formula; symmetry; system; method; remark; volume [Å³ per atom]; expt.
Lu8Te; P-62m; -; DFT-PBE; -; 28.7; volume = 28.74 Å³/atom (diffraction)
AgAsSe2; R-3m; at 0.5 GPa; DFT-r2SCAN; -; 21.3; AgAsSe2 (R-3m) at ambient pressure: volume = 22.54 Å³/atom (diffraction)
MnFeB2; P21/m; -0.5% biaxial strain in the (001) plane; MACE-MPA-0 (machine-learned potential); -; 7.8; -
indium monoantimonide; C2/m; -; DFT-PBE; -; 27.7; InSb (F-43m): volume = 33.98 Å³/atom (diffraction)
BiSe; Fm-3m; at 2 GPa; DFT-PBEsol; -; 27.9; BiSe (Fm-3m) at ambient pressure: volume = 26.87 Å³/atom (diffraction)
Si15C; Amm2; -; DFT-PBE; -; 19.0; -
antiperovskite Fe3NiN; -; -; PET-OMat-S (machine-learned potential); -; 10.7; -
ordered In0.2Ga0.4Al0.4N; R3m; -1.5% uniaxial strain along [1-100]; MACE-MPA-0+D3(BJ) (machine-learned potential); -; 11.7; -
ordered PbHf0.5Zr0.5O3; I4mm; at 5 GPa; DFT-r2SCAN; -; 14.0; -
zinc-blende AlP; F-43m; -1.6% biaxial strain in the (001) plane; PET-OMat-S (machine-learned potential); -; 20.5; -
RuNi3Si8; Cmmm; -; PET-OMat-S (machine-learned potential); -; 13.8; -
CoCuAl; Pm; at 5 GPa; SevenNet-l3i5 (machine-learned potential); -; 11.8; -
Pb2BiNbO6; P4/mmm; -; DFT-PBE; -; 15.7; -
TaMo3As4; Cmc21; -; PET-MAD-S 1.6 (machine-learned potential); -; 16.8; -
PtCu3Al8; C222; -1% biaxial strain in the (100) plane; EAM (force field); -; 15.9; -
monostrontium ruthenate; I4/mcm; -; DFT-PBE; doubtful; 12.5; SrRuO3 (Pnma): volume = 12.08 Å³/atom (diffraction)